Simulation summary

MS1 gives a substitutional gallium impurity at the silicon site (GaSi) (9-fold site) in Zr5Si3 in Fmmm, No. 69 (1 out of 12) a density of electronic states g(E) within roughly 0.4 eV on either side of the Fermi level of 0.934 states/eV per atom.
LDA predicts that a neutral Pu vacancy in PuPt in Cmcm (24-atom cell) has a density of electronic states g(E) within roughly 0.4 eV on either side of the Fermi level of 3.167 states/eV per atom, a spin polarisation near the Fermi level of 85.61 %, a total spin moment ms of the cell of 57.66 μB and a largest on-site spin moment of 4.750 μB.
r2SCAN gives a RhPdZnGa(110) slab in P4mm, No. 99 (10.7 Å slab) an E_vac − EF of 4.9 eV.
HSE06 predicts that WMoGe4 in P4/mmm has a theoretical bandgap energy of 0.0 eV.
MS-B86bl predicts that A15 W (remark: doubtful: the average over energy may be far from the value at the Fermi level itself, and can even change the other way) has a density of electronic states g(E) within roughly 0.4 eV on either side of the Fermi level of 0.412 states/eV per atom.
HSE06 gives a substitutional nitrogen impurity at the oxygen site (NO) (site 1 of 3) in CaSeO4 in Cmce, No. 64 (1 out of 16) a theoretical largest eigenvalue gap in the neighborhood of the Fermi level of 2.813 eV, a theoretical energy of the lowest unoccupied state relative to the highest occupied state of 2.813 eV, a total spin moment ms of the cell of 1 μB and a largest on-site spin moment of 0.634 μB.
HSE06 predicts that a WZnAl2(100) slab in I-4m2, No. 119 (7.4 Å slab) (remark: doubtful: it includes the strain energy of another functional's geometry) has an E_surf of 2.4 J/m².
LAK gives GaSiO3 in P-31m, No. 162 a reciprocal of the direction-averaged inverse hole effective mass of 0.617 m_e.
PBEsol predicts that a substitutional ruthenium impurity at the rhodium site (RuRh) in RhPd2 in I4/mmm, No. 139 (1 out of 9) has a substitution energy E_sub of 0.2 eV.
PBEsol predicts that neutral carbon at an interstitial site (C_i) in Zr4Ag in I4/mmm, No. 139 (calculated in a cell of 25 atoms) has a density of electronic states g(E) within roughly 0.4 eV on either side of the Fermi level of 0.936 states/eV per atom.
LAK gives a substitutional aluminum impurity at the tin site (AlSn) (site 4 of 4) in Pb2Sn4S3Se3 in P3m1, No. 156 (1 out of 12) a theoretical largest eigenvalue gap in the neighborhood of the Fermi level of 0.638 eV and a theoretical energy of the lowest unoccupied state relative to the highest occupied state of 0.000 eV.
PBEsol predicts that Cs2AuCdO in P21/m, No. 11 has a K0 of 17 GPa.
HISS predicts that a substitutional arsenic impurity at the silicon site (AsSi) in HfNi2Si2 in I4/mmm, No. 139 (1 out of 18) has a density of electronic states g(E) within roughly 0.4 eV on either side of the Fermi level of 0.290 states/eV per atom.
r2SCAN+D3(BJ)-ATM gives the (110) surface of Rh3Cu7 in C2/m (10.5 Å film) an E_surf of 2.3 J/m².
MACE-MPA-0 (machine-learned potential) gives a neutral O interstitial in BaNbAs in P4/nmm (24-atom cell, from the pure elements) a formation energy E_f of -3.9 eV.
PBEsol gives Y2NiGe2 in C2/m, No. 12 a density of electronic states g(E) within roughly 0.4 eV on either side of the Fermi level of 0.653 states/eV per atom.
PBEsol gives pyroxene NaMnGe2O6 a largest on-site spin moment of 3.314 μB. In the lab, it shows an ordered moment of 1.92 μB (for Mn, 3 K, neutron powder diffraction).
r2SCAN+rVV10 gives a neutral oxygen monovacancy (VO) (site 2 of 3) in NiSe2O5 in C2/c, No. 15 (32-atom cell, chemical potentials of the pure elements) a formation energy E_f of 2.9 eV.
r2SCAN gives a (100) film of MgPtIn (about 14 Å thick, with Sn for the outermost In) a theoretical bandgap energy of 0.0 eV.
HSE12s predicts that a Mg2Si(311) slab in Fm-3m, No. 225 (22.9 Å slab) (remark: doubtful: it includes the strain energy of another functional's geometry) has an E_surf of 1.2 J/m².
HSE06 predicts that a substitutional platinum impurity at the aluminum site (PtAl) (6-fold site) in sillimanite (Al2SiO5) (1 out of 8) has a theoretical largest eigenvalue gap in the neighborhood of the Fermi level of 2.757 eV, a theoretical energy of the lowest unoccupied state relative to the highest occupied state of 2.757 eV, a total spin moment ms of the cell of 1 μB and a largest on-site spin moment of 0.614 μB. Experiment gives undoped Al2SiO5 (Pnma) a band gap of 9.1 eV (single crystal, XPS valence edge plus core-level electron energy loss onset).
r2SCAN predicts that the (11-20) surface of MgYAu4Zn2 in R-3m (6.7 Å film) has an E_surf of 1.0 J/m².
HSEsol predicts that a (0001) film of AuCu2Sn4 (around 9 Å in thickness, indices relative to the ordered structure's axes, outermost Sn exchanged for Pb) has a density of electronic states g(E) within roughly 0.2 eV on either side of the Fermi level of 0.355 states/eV per atom.
r2SCAN+D3(BJ) gives a neutral Te-on-S antisite (site 2 of 2) in In6TeS2Se3 in Cm (36-atom cell) an average outward displacement of the defect's nearest neighbors of 0.117 Å and a maximum atomic displacement in the host lattice of 0.175 Å.
MACE-MPA-0 (machine-learned potential) predicts that the neutral niobium self-interstitial (Nb_i) in Nb8AsP7 in Amm2, No. 38 (32-atom cell, chemical potentials of the pure elements) (remark: doubtful) has a formation energy E_f of 5.1 eV.
HSE06 predicts that the (11-20) surface of Y3N2 in R-3m (5.2 Å film) has an E_vac − EF of 2.7 eV.
PBEsol gives TaIr2Cu in I4/mmm, No. 139 a density of electronic states g(E) within roughly 0.4 eV on either side of the Fermi level of 0.576 states/eV per atom.
LDA gives CaMnCl6 in C2 (remark: doubtful: it includes the strain energy of another functional's geometry) a formation energy from the elements of -1.7 eV/atom.
r2SCAN gives In substituting for Ge in BaMgAgGe2 in I-4m2 (1 in 18) a substitution energy E_sub of 0.3 eV.
r2SCAN+rVV10 predicts that Zr2TaS5Te in Cm, No. 8 has a density of electronic states g(E) within roughly 0.4 eV on either side of the Fermi level of 0.383 states/eV per atom.
HSE06 gives a substitutional aluminum impurity at the germanium site (AlGe) in Na2Ga2GeSe6 in Fdd2, No. 43 (1 out of 4) a theoretical largest eigenvalue gap in the neighborhood of the Fermi level of 2.490 eV, a theoretical energy of the lowest unoccupied state relative to the highest occupied state of 0.000 eV, a total spin moment ms of the cell of 1 μB and a largest on-site spin moment of 0.186 μB.
LDA gives a WRh(110) slab in P4/mmm, No. 123 (7.7 Å slab) an E_vac − EF of 5.0 eV.